Calculated properties

formula & symmetry & case & method & result & expt. \\
\hline
tetragonal B$_{3}$N$_{2}$P & I-4m2 & -1.6% uniaxial strain along [110] & r2SCAN & unit cell dimension a 2.767 angstrom; unit cell dimension c 11.90 angstrom; ρ 3.333 g/cm3; average nearest-neighbor distance ⟨d$_{NN}$⟩ 1.670 angstrom; shortest B nearest-neighbour distance 1.630 angstrom; longest B–X distance (X = first-shell neighbor) 1.635 angstrom & - \\
monoclinic Cu$_{3}$AsTe$_{2}$Se$_{2}$ & C2 & - & PBEsol & E$_{form}$ -0.1 eV per atom & - \\
NbTi3C4 & Cmmm & - & PBEsol & E$_{form}$ -0.9 eV per atom & - \\
rhombohedral SbInO$_{3}$ & R3c & - & PBEsol & static relative permittivity 13 & - \\
orthorhombic SnSi$_{5}$C$_{6}$ & Pmm2 & - & GFN1-xTB (tight binding) & bulk elastic modulus 196 GPa & - \\
monoclinic Li$_{2}$SiSeS$_{2}$ & Cc & - & SevenNet-l3i5 (machine-learned potential) & volume 21 Å³ per atom & - \\
CO2 & R-3m & at 6 GPa & HSE06+D3 & volume 11 Å³ per atom & CO2 (Pa-3) at ambient pressure: volume = 14.82 Å³/atom (150 K, diffraction) \\
orthorhombic ordered CsMg$_{0.5}$Zn$_{0.5}$AgSe$_{2}$ & C222 & - & N12 & hole conductivity effective mass (directional harmonic mean) 0.750 m₀; G$_{H}$ 8.20 GPa; E$_{Hill}$ 21.30 GPa; maximum phonon frequency at Γ (simulation cell) 288.0 1/cm; CsMgAgSe$_{2}$–CsZnAgSe$_{2}$ mixing energy (Cmme endmembers as reference) -0.670 meV/atom; Poisson's ratio ν$_{H}$ in the Hill approximation 0.299 & - \\